Simulation summary

Compound; Symmetry; measured; Method; Result
KSrHgBi; F-43m; -; r2SCAN+rVV10; "mean Bader charge (K) 0.71 e; mean Bader charge (Sr) 1.38 e; mean Bader charge (Hg) -0.54 e; mean Bader charge (Bi) -1.56 e"
orthorhombic Co5Al intermetallic; No. 65; -; r2SCAN; bulk modulus 187 GPa
triclinic titanium vanadium oxide TiV3O8; No. 1; -; r2SCAN+U; "other spins edge below the valence band top 2.18 eV; other spins edge above the conduction band bottom 0.85 eV"
Cs2KFe(CN)6; P21/c; volume = 20.92 Å³/atom (diffraction); r2SCAN; volume 22 Å³ per atom
CaBe2Ge2-type PrNi2As2; -; -; r2SCAN; "states at the Fermi level per eV per atom of its element (Pr 5d) 0.29; states at the Fermi level per eV per atom of its element (Ni 3d) 0.45; states at the Fermi level per eV per atom of its element (As 4s) 0.021; states at the Fermi level per eV per atom of its element (As 4p) 0.21"
Mn3Fe2Nb(PO4)6; P1; -; r2SCAN+U shifted to the HSE06 gap; "refractive index at 589 nm (nearly perpendicular to the ab plane) 1.81; refractive index at 589 nm (at 6° from b) 1.96; refractive index at 589 nm (along a) 2.02"
orthorhombic Cu7Ag intermetallic; No. 69; -; r2SCAN; "colour CIELAB (L*) 85; colour CIELAB (a*) 1; colour CIELAB (b*) 9; colour CIELAB (C*) 9"
quaternary Heusler TaFeCoAl; -; -; r2SCAN; "mean Bader basin volume (Ta) 14.0 Å³; mean Bader basin volume (Fe) 15.8 Å³; mean Bader basin volume (Co) 15.7 Å³; mean Bader basin volume (Al) 6.6 Å³"